DFT results

Q: What does rVV10 give for Ag2Sc (I4/mmm)?
A: The E_form is -0.31 eV atom⁻¹.

Q: What does LAK give for Nb2CAs MAX phase (P63/mmc)?
A: The E_form is -0.66 eV atom⁻¹.

Task: estimate the r2SCAN+D3 result for CaTe2O5 (P21/c).
Answer: high-frequency dielectric constant 3.64

Q: What does vdW-DF3-opt2 give for antifluorite potassium selenide (Fm-3m)?
A: The E_form is -1.14 eV atom⁻¹.
Measurements on K2Se (Fm-3m) find a formation enthalpy of -373 kJ/mol (CaF2 structure (C1), 298 K).

Q: What does revPBE give for rhombohedral chromium(III) bromide (remark: it relaxed far from the starting structure; the highest of several in any direction)?
A: The longitudinal-optical (LO) phonon frequency at the Brillouin zone center is 286 1/cm.

Q: What does r2SCAN+D4 give for Sb5O7I (P21/c)?
A: The average volume per atom is 19.3 Å^3/atom.
When it is measured, the volume is 19.20 Å³/atom (diffraction).

Task: estimate the PBEsol, Reuss's bound, as under hydrostatic pressure result for mullite-type Mn2BiO5.
Answer: bulk modulus B0 151 GPa
When it is measured, the bulk modulus is 138 GPa (synchrotron powder XRD in diamond anvil cell).

Q: What does BLYP give for cubanite (CuFe2S3) (Pnma)?
A: The C33 is 92.6 GPa, the C44 is 26.3 GPa and the C66 is 19.1 GPa.